Calculations on MnP-type platinum silicide(011) surface with r²SCAN yield an E_vac − EF of 4.97 eV. In experiments on PtSi (Pnma), the work function is 4.97 eV. With r²SCAN, we obtain for Rb2SnF6 (space group P-3m1) a cell volume per atom of 16.8 Å³ per atom. With r²SCAN, we obtain for Mg3Zn (space group P63/mmc) a net magnetization of 0.00 μB per atom. Calculations on scandium oxybromide (ScOBr) (space group C2/m, No. 12) with r2SCAN+D4 yield a ΔEf of -3.06 eV/atom. With r2SCAN with the coupling to phonons, we obtain for PtHg (space group P4/mmm) a linear specific heat coefficient at the r2SCAN level of 1.28 mJ/(mol K²). With GGA-PBEsol, we obtain for CHf₂N (space group R3̄m, No. 166) a room-temperature resistivity of 10.1 μΩ-cm. Calculations on BeK₄Sb₂ (space group R3̄m, No. 166) with Boltzmann equation in r2SCAN+rVV10 yield an average κ_lat (r2SCAN+vdW, 300 K) of 1.11 W/m-K. Calculations on Cu₂RbTaTe₄ (space group Ama2, No. 40) with r2SCAN+rVV10 yield a Brillouin figure (n⁷p²/ρv)_max of 3046.6 10⁻⁹ m² s/kg, a pressure dependence of the mean index of refraction d⟨n⟩/dP of 90.17 10⁻³ per GPa and a maximum M2 (longitudinal acoustic mode) of 620.47 10⁻¹⁵ s³/kg. With derived from HSE06 and from r2SCAN's bands fitted to HSE06's (with spin-orbit coupling), we obtain for Cu2MgSnS4 (space group Pmn21) (temperature: 300, bands: hse06, carriers: holes, doping: 19) a calculated fundamental gap including spin–orbit effects of 1.54 eV. As measured, Cu2MgSnS4 (I-42m) has a band gap of 1.6 eV. With GGA-PBEsol, we obtain for K2SiF6 (space group P-3m1) a cell volume per atom of 13.6 Å³ per atom. In the lab, K2SiF6 (Fm-3m) shows a volume of 14.95 Å³/atom (298 K, diffraction). With r²SCAN, we obtain for cubic K2LiAlF6 (space group Fm-3m) a ΔEf of -3.49 eV/atom. Calculations on LuO₂Rb (space group R3̄m, No. 166) with HSE yield a calculated bandgap of 5.03 eV. Calculations on half-Heusler RhSbZr(110) surface with r2SCAN+rVV10 yield a surface energy of 1.94 J/m^2. Calculations on In₃SrZn (space group I4mm, No. 107) with r²SCAN yield a shear modulus of 28 GPa and an E-modulus of 71 GPa. Calculations on β-hafnium nitride bromide with r2SCAN+D4 yield a minimum energy spacing between the highest and second-highest valence bands near the band edge of 0.66 eV, an effective hole mass mh* along the direction of smallest mass of 0.63 mₑ, a hole effective mass in the heaviest direction of 2.05 mₑ, a VB1–VB2 splitting at the VBM of 0.79 eV and an average in-plane hole effective mass of 2.05 mₑ. With HSE, we obtain for Cs₂I₆KLu (space group Fm3̄m, No. 225) a calculated bandgap of 4.55 eV. With r2SCAN+rVV10, we obtain for BiCa₂Cl (space group R3̄m, No. 166) a crystallographic density Dx of 4.46 g/cm³, a formation energy with respect to competing phases of 156 meV per atom and a cohesive energy of the solid of 3.68 eV/atom. Calculations on FeOCl-type hafnium nitride chloride with HSE yield a calculated bandgap of 3.28 eV. Experimentally, HfNCl (β, R-3m) has a band gap of 3.5 eV (indirect, approximate). With r2SCAN, of the electrons alone, at long wavelengths, we obtain for trigonal rubidium hexafluorogermanate a birefringence magnitude of 0.015 and a RI of 1.451. Measurements on Rb2GeF6 (phase not stated) find a refractive index of 1.3961 (at 589 nm, middle principal value). With r²SCAN, we obtain for BiCs₃F₆ (space group Fm3̄m, No. 225) a crystallographic density Dx of 4.66 g/cm³, a formation energy with respect to competing phases of 50 meV per atom and a cohesive energy of the solid of 3.75 eV/atom. With r2SCAN, harmonic, we obtain for cubic perovskite CaH₃Ni a r2SCAN first phonon gap ω_top/ω_bottom (no gap = 1) of 2.69, a r²SCAN maximum phonon frequency ω_max of 1271 cm⁻¹, a r2SCAN wavenumber of the lowest Γ-point optical phonon (negative when imaginary) of 197 cm⁻¹ and a r2SCAN mean phonon frequency ⟨ω⟩ of the H sublattice of 958 cm⁻¹. Calculations on F₇KSc₂ (space group Cmmm, No. 65) with r²SCAN yield a ΔEf of -4.06 eV/atom. Calculations on yttrium oxybromide (YOBr) (space group P4/nmm, No. 129) with HSE yield a calculated Eg (direct) of 5.69 eV. Calculations on ErPtSi (space group Pnma) with r²SCAN yield a crystallographic density Dx of 11.92 g/cm³, a formation energy with respect to competing phases of 8 meV per atom and an electronic density of states at the Fermi level N(EF) of 0.39 per eV per atom.